Hf2Nb2CN2 [Imm2, #44] by PET-OMat-S (machine-learned potential) -> lowest ω_opt(Γ) (< 0 if imaginary) 132.2 cm⁻¹
LaTeO3F [P-1, #2] by DFT-PBEsol -> incompressibility 28 GPa
1T-HfSe2 [P-3m1], at 6 GPa by LDA+SOC -> volume per atom 20.8 A^3/atom
Mo4VRu [P4/mmm, #123] by DFT-HSE06 (remark: doubtful: it includes the strain energy of another functional's geometry) -> formation energy 0.01 eV atom⁻¹
TiZrPtSe6 [P312, #149] by DFT (LDA) -> volume per atom 21.8 A^3/atom
TaRuCo [P63/mmc], at 6 GPa by DFT-HSE06 (remark: without LO-TO splitting) -> highest-frequency Γ mode without LO–TO splitting 296 cm⁻¹
LiSeAsS [Pm, #6] by vdW-DF2 -> directional harmonic mean hole mass ⟨1/mh*⟩⁻¹ 0.430 m₀
NaZn2AlS4 [I-42m] by DFT-HSE06 -> conduction-band effective mass 0.24 m₀
YPdP [P6_3/mmc, #194], +2% biaxial strain in the (0001) plane by DFT-PBEsol (remark: without LO-TO splitting) -> highest-frequency Γ mode without LO–TO splitting 293 cm⁻¹
Al4P2AsSb [P3m1, #156] by PET-OMat-S (machine-learned potential) -> G_VRH 35.50 GPa, E_VRH 90.23 GPa, elastic constant C11 110.5 GPa, elastic constant C12 42.05 GPa, elastic constant C13 36.93 GPa, elastic constant C33 139.7 GPa
half-Heusler ErPtBi by PBEsol+SOC -> net spin moment 0.85 μB/atom
CdHfAs2 [R-3m] by DFT-PBEsol -> volume per atom 21.1 A^3/atom
CsN3 [R-3m, #166] by SG4 -> lowest ω_opt(Γ) (< 0 if imaginary) 89.89 cm⁻¹
Ca2BN2Cl [R-3m] by DFT-PBEsol -> lowest ω_opt(Γ) (< 0 if imaginary) 77.83 cm⁻¹, direction-averaged optical dielectric constant 3.615, lattice thermal conductivity at room temperature, averaged over x, y and z 7.544 W/m-K, phonon thermal conductivity perpendicular to the c-axis at room temperature 8.748 W/m-K, κL,c(300 K) 5.135 W/m-K, direction-averaged lattice contribution to the thermal conductivity at room temperature with every element isotopically pure 7.809 W/m-K
TaTiN [P-3m1, #164] by DFT-PBEsol -> elastic constant C33 459.4 GPa, elastic constant C44 120.4 GPa, intraband plasma frequency ωp (isotropic average) 3.305 eV, ħω_p,ab 3.099 eV, ωp ∥ c 3.683 eV, directionally averaged resistivity–mean free path product 20.27 10⁻¹⁶ Ω m²
La2AgSi [Pmmm, #47] by MACE-MPA-0 (machine-learned potential) (remark: doubtful: it relaxed to a cell whose proportions differ from the given one's by over 8%) -> volume per atom 27.0 A^3/atom
antiperovskite Sr3NSb [Pm-3m], -3% biaxial strain in the (001) plane by GAM -> volume per atom 28.2 A^3/atom
4H-SiC, +0.5% biaxial strain in the (10-10) plane by PET-MAD-S 1.6 (machine-learned potential) -> volume per atom 10.4 A^3/atom; vs experimental value: unstrained SiC (R3m): volume = 10.33 Å³/atom (diffraction)
BaMgSi3 [I-4m2, #119] by AM05 -> DOS near EF (about ±0.2 eV) 0.334 states/eV per atom
Sr2Ca4TeSe5 [C2/m] by optB88-vdW -> directional harmonic mean hole mass ⟨1/mh*⟩⁻¹ 0.432 m₀
ordered Ga0.4Al0.6P [Imm2, #44] by DFT-PBEsol -> speed of sound (shear waves, polycrystal) 3.975 km s⁻¹, Debye temperature (elastic) 482.1 K
hexagonal ZnTe [P6_3mc, #186], +1% biaxial strain in the (11-20) plane by DFT-HSE06 -> strain perpendicular to the (11-20) plane -0.690 %
monoclinic Cu2SiS3 [Cc] by B3LYP -> theoretical Eg (direct) 2.821 eV; vs experimental value: band gap = 2.56 eV (powder)
wurtzite ZnSe [P63mc] by HISS -> theoretical Eg (direct) 2.904 eV; vs experimental value: band gap = 2.8 eV (wurtzite)
InSb [P2_1/m, #11] by BEEF-vdW (remark: doubtful) -> DOS near EF (about ±0.2 eV) 0.458 states/eV per atom
Ta2Se [P4/nmm, #129] by optB88-vdW -> DOS near EF (about ±0.2 eV) 0.678 states/eV per atom
BeAg2SnSe4 [I-42m, #121], on the lattice of BeAg2SnS4 by DFT-r2SCAN -> average nearest-neighbor distance 2.281 angstrom, mean distance between the Se site and its first-shell neighbors 2.145 angstrom
BaSr2MgAg2 [I4mm] by PET-MAD-S 1.6 (machine-learned potential) -> G_VRH 13.33 GPa, E_VRH 34.21 GPa, highest phonon frequency at q = 0 for the cell used in the calculation 166.1 cm⁻¹, ΔE_mix vs. P4/mmm Ba3MgAg2 and P4/mmm Sr3MgAg2 7.086 meV atom⁻¹, ν (Hill average) 0.283, longitudinal wave speed cL in a polycrystal 3.091 km s⁻¹
HfSn2 [I4/mcm, #140] by optB88-vdW -> DOS near EF (about ±0.4 eV) 0.550 states/eV per atom
SrIr2Ge2 [I4/mmm, #139] by rev-vdW-DF2 -> volume per atom 19.3 A^3/atom
ordered GaP0.75As0.25 [R3m, #160] by r²SCAN+D3(BJ)-ATM -> theoretical bandgap 1.65 eV; vs experimental value: GaP0.75As0.25 (alloy, F-43m): band gap = 2.12 eV (300 K, indirect, single-crystal epitaxial film, optical measurement)
In2Al2P3Sb [R3m] by DFT-HSE06 -> elastic constant C13 36.88 GPa, elastic constant C33 137.8 GPa, elastic constant C44 32.17 GPa, ν (Hill average) 0.272, Vickers hardness (empirical model) 5.612 GPa, longitudinal wave speed cL in a polycrystal 5.372 km s⁻¹